When Na on the Mo site (Na_Mo) in beta-molybdenum diboride [R-3m, #166] (1/8 substitution) is calculated with DFT (r2SCAN), the lattice constant a is 3.015 angstrom, the unit-cell parameter c is 21.09 angstrom, the average distance from the dopant site to its 10 nearest neighbors is 2.387 angstrom and the volumetric strain based on volume per atom is 1.151 %. We ran DFT (r2SCAN) on TiNb2Ru3 [P4/mmm] and found that its lattice constant a is 3.065 angstrom, its unit-cell parameter c is 9.767 angstrom, its theoretical density is 9.719 g/cm3, its mean NN distance is 2.693 angstrom and its shortest interatomic contact is 2.643 angstrom. When TiPd (Pmma) is measured, a = 4.55 Å (powder, X-ray diffraction, on the paper's own axes). We ran DFT (r2SCAN) on B19 TiPd [Pmma, #51] and found that its lattice constant a is 4.571 angstrom, its lattice constant b is 2.778 angstrom, its unit-cell parameter c is 4.875 angstrom, its theoretical density is 8.276 g/cm3, its mean NN distance is 2.727 angstrom and its mean Pd–neighbor distance (12 nearest neighbors) is 2.795 angstrom. We ran DFT (r2SCAN) on Mg2La3In4 [C2/m, #12] and found that its lattice constant a is 11.78 angstrom, its lattice constant b is 4.979 angstrom and its unit-cell parameter c is 9.541 angstrom. When Sb substituting for Zr in ZrF4 [I41/amd] (1 in 8) is calculated with hybrid DFT (HSE06), the lattice constant a is 6.531 angstrom, the unit-cell parameter c is 5.821 angstrom, the average distance from the dopant site to its 8 nearest neighbors is 2.164 angstrom and the volumetric strain based on volume per atom is 0.916 %. We ran DFT (r2SCAN) on Au on the W site (Au_W) in tetragonal tungstic oxide [P4/ncc, #130] (1/8 substitution) (remark: doubtful) and found that its lattice constant a is 5.230 angstrom, its unit-cell parameter c is 7.843 angstrom and its average distance from the dopant site to its 5 nearest neighbors is 1.951 angstrom. We ran DFT (r2SCAN) on RbK2Cu3As2 [R-3m, #166] and found that its lattice constant a is 5.788 angstrom and its unit-cell parameter c is 20.71 angstrom. We ran DFT (PBEsol) on Ru on the Mn site (Ru_Mn) in Ba2CaMnO6 [Fm-3m, #225] (1/4 substitution) and found that its lattice constant a is 8.180 angstrom, its average distance from the dopant site to its 6 nearest neighbors is 1.865 angstrom and its volumetric strain based on volume per atom is 1.651 %. When Au on the Pd site (Au_Pd) (13-fold site) in Pd8SnAs2 [P-1, #2] (1/24 substitution) is calculated with DFT (r2SCAN), the lattice constant a is 4.806 angstrom, the lattice constant b is 5.743 angstrom, the unit-cell parameter c is 7.290 angstrom, the average distance from the dopant site to its 13 nearest neighbors is 2.926 angstrom and the volumetric strain based on volume per atom is 0.602 %. We ran DFT (r2SCAN) on Ge on the Al site (Ge_Al) (next to 8 Al and 4 Cu) in CuAl4 [I4/mmm, #139] (Ge doping level: 25%) and found that its lattice constant a is 2.833 angstrom, its unit-cell parameter c is 19.07 angstrom, its average distance from the dopant site to its 12 nearest neighbors is 2.812 angstrom and its volumetric strain based on volume per atom is 3.585 %. When Sb on the S site (Sb_S) (site 1 of 3) in AgCu2PS4 [Pmn2_1, #31] (1/16 substitution) is calculated with DFT (r2SCAN), the lattice constant a is 7.661 angstrom, the lattice constant b is 6.377 angstrom, the unit-cell parameter c is 6.217 angstrom, the average distance from the dopant site to its 4 nearest neighbors is 2.552 angstrom and the volumetric strain based on volume per atom is 2.806 %. We ran DFT (PBEsol) on Ru on the Co site (Ru_Co) (13-fold site) in Ti5Co4Pd [P4/mmm, #123] (1/16 substitution) and found that its lattice constant a is 2.922 angstrom, its unit-cell parameter c is 15.55 angstrom, its average distance from the dopant site to its 13 nearest neighbors is 2.730 angstrom and its volumetric strain based on volume per atom is 0.538 %. We ran DFT (r2SCAN) on Ni substituting for Si in Si2CN4 [Pc] (1 in 8) and found that its lattice constant a is 7.346 angstrom, its lattice constant b is 5.510 angstrom, its unit-cell parameter c is 4.898 angstrom, its average distance from the dopant site to its 4 nearest neighbors is 1.863 angstrom and its volumetric strain based on volume per atom is 0.718 %. When Ce3AlC [Pm-3m] is calculated with DFT (PBEsol), the lattice constant a is 4.854 angstrom. When Ga on the Pt site (Ga_Pt) in Fe6CoPt [I4/mmm, #139] (1/4 substitution) is calculated with DFT (PBEsol), the lattice constant a is 5.726 angstrom, the unit-cell parameter c is 5.723 angstrom, the average distance from the dopant site to its 8 nearest neighbors is 2.451 angstrom and the volumetric strain based on volume per atom is -1.069 %. We ran DFT (r2SCAN) on Ga on the Ti site (Ga_Ti) in Ti2Ag [I4/mmm, #139] (1/18 substitution) and found that its lattice constant a is 2.915 angstrom, its unit-cell parameter c is 11.99 angstrom, its average distance from the dopant site to its 12 nearest neighbors is 2.864 angstrom and its volumetric strain based on volume per atom is -0.586 %.